{"compound": "LiI", "space_group": "P-3m1", "system": "+1% uniaxial strain along [1-100]", "method": "vdW-DF2", "theoretical band gap [eV]": 3.83, "observed": "unstrained LiI (Fm-3m): band gap = 6.4 eV"}